cesium yttrium tungsten oxide CsYW2O8 in No. 164 by SG4 -> average high-frequency dielectric constant 2.768, direction-averaged n(0) 1.664, linear birefringence (e-ray index minus o-ray index) -0.046
lutetium nickel fluoride LuNiF6 in No. 148 by PBEsol+U -> magnetic moment 0.38 μB per atom
KRhTe2 in P-3m1 by SCAN+rVV10 -> formation enthalpy -0.74 eV per atom
ordered In0.5Al0.5P in No. 122, -1.5% (001) biaxial strain by GFN1-xTB (tight binding) -> lowest Γ-point phonon frequency excluding acoustic modes (imaginary reported as negative) 68.07 cm-1
nickel zirconium fluoride NiZrF6 in No. 225, biaxially strained by +1.5% in the (001) plane, cell otherwise fixed by r²SCAN -> maximum site-projected spin moment 1.788 μ_B, energy difference ΔE with respect to the unstrained lattice 5.312 meV/atom, average in-plane stress (tensile positive) 3.382 GPa
calcium silver phosphide CaAg4P2 in No. 65 by HISS -> cell volume per atom 18.5 Å³ per atom
zinc scandium oxide Zn2Sc6O in No. 225 by MS0 -> formation enthalpy -0.83 eV per atom
bismuth aluminum fluoride BiAlF6 in No. 148, at a pressure of 4 GPa by HSE -> lowest Γ-point phonon frequency excluding acoustic modes (imaginary reported as negative) 120.6 cm-1
magnesium iron oxide MgFeO4 in No. 30, with the lattice vectors of MgRuO4 by PBEsol+DMFT -> long-time d-shell moment in the paramagnet (maximum over sites) 2.061 μ_B, max. instantaneous d moment 2.603 μ_B
InGaSeTe in No. 156, -1.5% (0001) biaxial strain by r2SCAN+D4+SOC -> cell volume per atom 29.7 Å³ per atom
Co8Sn in I4/mmm by r²SCAN -> DOS near E_F (about ±0.2 eV) 0.648 states/eV per atom, near-E_F spin polarization -52.38 %, maximum site-projected spin moment 1.871 μ_B
zinc blende ZnSe in No. 216 by GGA-PBEsol -> cell volume per atom 22.3 Å³ per atom [experiment: volume = 22.76 Å³/atom (diffraction)]
ordered Ta0.5Nb0.5 in No. 67, with the lattice vectors of TaW by MS-PBEl -> DOS near E_F (about ±0.2 eV) 1.322 states/eV per atom, average electron speed at the Fermi level 4.797 10⁵ m/s
LuTi2Ga4 in I4/mmm by GGA-PBEsol -> formation enthalpy -0.57 eV per atom
ZrO in P4/nmm by GGA-PBEsol -> mass density 7.103 g cm⁻³, mean NN distance 2.246 angstrom, cell parameter a 3.066 angstrom, c-axis lattice parameter 5.334 angstrom, avg. NN distance at the O site (6 neighbors) 2.331 angstrom
Nb-Au compound NbAu4 in No. 87 by HSE (remark: without LO-TO splitting) -> highest optical phonon frequency at Γ 164 cm-1